DFT results

InScAl2N4 [P3m1], +1% biaxial strain in the (10-10) plane by r2SCAN => volume per atom 12.8 Å³ per atom
LaPd5 [P6/mmm] by PBE => volume per atom 18.8 Å³ per atom [measured: volume 17.97 Å³/atom (diffraction)]
O4TiV [P-421m] by PBEsol => volume per atom 10.0 Å³ per atom
PtCu3Sn4 [P2/m], +2% biaxial strain in the (010) plane by PET-OMat-S (machine-learned potential) => volume per atom 20.1 Å³ per atom
CdO3Zn2 [P3m1] by RPBE => volume per atom 14.3 Å³ per atom
O8Si3Ti [P3m1], +4.5% biaxial strain in the (10-10) plane by PBEsol => volume per atom 19.5 Å³ per atom
VNbS4 [Cmmm], at 8 GPa by PBEsol => volume per atom 17.1 Å³ per atom
InGaAlAs3 [P3m1], +1.5% uniaxial strain along [11-20] by SevenNet-0 (machine-learned potential) => volume per atom 25.7 Å³ per atom
cobalt metal (Co) [Fm-3m] by MACE-MPA-0 (machine-learned potential) => volume per atom 10.9 Å³ per atom [measured: volume 11.13 Å³/atom (diffraction)]
B1 zirconium(III) nitride by PBE => volume per atom 12.1 Å³ per atom [measured: volume 11.99 Å³/atom (diffraction)]
HfSiC2 [P63mc] by PBEsol => volume per atom 13.0 Å³ per atom
zabuyelite (dilithium carbonate), -2.25% biaxial strain in the (100) plane by PBE => volume per atom 9.8 Å³ per atom [measured: unstrained Li2CO3 (C2/c): volume 9.74 Å³/atom (diffraction)]